1. KMnS2 in C2/c, monoclinic, +1.6% uniaxial strain along [100]: HSEsol magnetic moment per atom 0.50 μ_B/atom
2. Al3BiO6 in R3, rhombohedral: SevenNet-0+D3(BJ) (machine-learned potential) formation enthalpy -2.57 eV atom⁻¹
3. lithium tantalate in P2_1/c, monoclinic: PET-MAD-S 1.6 (machine-learned potential) atomic volume 12.0 Å³ per atom [experimental value: LiTaO3 (R3c): volume 10.56 Å³/atom (diffraction)]
4. Cu5In3O4 in Cm, monoclinic: GGA-PBEsol (remark: doubtful) density of states within about 0.4 eV of the Fermi energy 0.204 states/eV per atom
5. ordered Hf0.5Zr0.5O2 in Pc, monoclinic, -2.4% biaxial strain in the (001) plane: r2SCAN meta-GGA first-shell O bond distance (max.) 2.221 angstrom, out-of-plane strain ε⊥ for the (001) orientation 1.644 %
6. yttrium niobate in P2/c, monoclinic, -1% biaxial strain in the (010) plane: HSE06@PBE theoretical band gap 5.39 eV [experimental value: YNbO4 (C2/c): optical gap 4.4 eV (at an unstated temperature, from Tauc plots of transmittance, on a single crystal)]
7. BGaN2 in P3m1, trigonal: GGA-PBEsol wavenumber of the lowest-lying optical phonon at the Brillouin zone centre (negative if imaginary) 260.8 cm-1, direction-averaged optical dielectric constant 5.460, polarization-averaged long-wavelength refractive index 2.337, birefringence n∥ − n⊥ relative to the optic axis 0.085
8. ReV4W3Zr4 in C2/m, monoclinic, +1% uniaxial strain along [100]: GGA-PBE atomic volume 17.5 Å³ per atom
9. P2S6Zr in Fdd2, orthorhombic: MACE-MPA-0 (machine-learned potential) bulk modulus B 8 GPa
10. InGaZnO4 in R3m, -1% uniaxial strain along [0001]: GGA-PBEsol atomic volume 11.7 Å³ per atom
11. Si7C4Ge3 in Imm2, -1.5% biaxial strain in the (001) plane: GGA-PBE theoretical band gap 0.00 eV
12. Janus SnSSe in P3m1, +0.5% biaxial strain in the (0001) plane: GW (G₀W₀@PBE) theoretical direct band gap 1.663 eV